{"compound": "hexagonal cesium cobalt sulfide (Cs3CoS3)", "space_group": "P63/m", "method": "r²SCAN", "magnetic moment per atom [μB/atom]": 0.00}
{"compound": "Cs4NiO2Br3", "space_group": "C2/m", "method": "r²SCAN+U", "enthalpy of formation [eV/atom]": -1.66}
{"compound": "CsZn2AlTe4", "space_group": "Ama2", "method": "r²SCAN", "volume per atom [A^3/atom]": 36.1}
{"compound": "paraelectric SbSI", "method": "optB86b-vdW", "volume per atom [A^3/atom]": 31.0, "experiment": "volume 29.73 Å³/atom (diffraction)"}
{"compound": "monoclinic cesium iron selenide (CsFeSe2)", "space_group": "C2/c", "system": "element: Fe", "method": "r²SCAN+rVV10, contact part", "Fermi contact field at the iron nucleus [T]": 12.6}
{"compound": "O'3-NaNiO2", "space_group": "C2/m", "method": "r²SCAN", "density [g/cm3]": 4.83, "energy relative to competing phases [meV atom⁻¹]": -35, "cohesive energy (E_coh) [eV/atom]": 4.26, "experiment": "density 4.72 g/cm³ (monoclinic low-temperature form)"}
{"compound": "tetragonal InTlTe2", "method": "HSE", "theoretical VBM–CBM gap [eV]": 0.94, "experiment": "band gap 0.86 eV (indirect)"}
{"compound": "tetragonal uranium copper phosphide (UCuP2)", "space_group": "I4/mmm", "method": "r²SCAN", "remark": "the crystal is unstable", "exothermicity of the reaction with ice [eV per molecule]": 1.33}
{"compound": "rhombohedral calcium iron oxide (Ca9FeO10)", "space_group": "R-3m", "method": "r²SCAN+U", "enthalpy of formation [eV/atom]": -3.10}
{"compound": "orthorhombic lithium iridium nitride (Li4IrN2)", "space_group": "Immm", "method": "r²SCAN", "maximum local magnetic moment [μB]": 0.07, "spontaneous magnetization [T]": 0.02, "magnitude of the spin polarization at the Fermi level [%]": 1, "energy of the lowest non-ferromagnetic order relative to the ferromagnetic state [meV per magnetic atom]": 1}
{"compound": "trigonal Ta5C2PS2", "space_group": "P3m1", "method": "r²SCAN+rVV10", "density [g/cm3]": 11.21, "energy relative to competing phases [meV atom⁻¹]": 24, "cohesive energy (E_coh) [eV/atom]": 7.62, "total density of states (TDOS) at E_F [per eV per atom]": 0.22}
{"compound": "orthorhombic cesium lithium fluoride (CsLi2F3)", "space_group": "Cmc21", "method": "r²SCAN", "density [g/cm3]": 3.94, "energy relative to competing phases [meV atom⁻¹]": 30, "cohesive energy (E_coh) [eV/atom]": 4.12}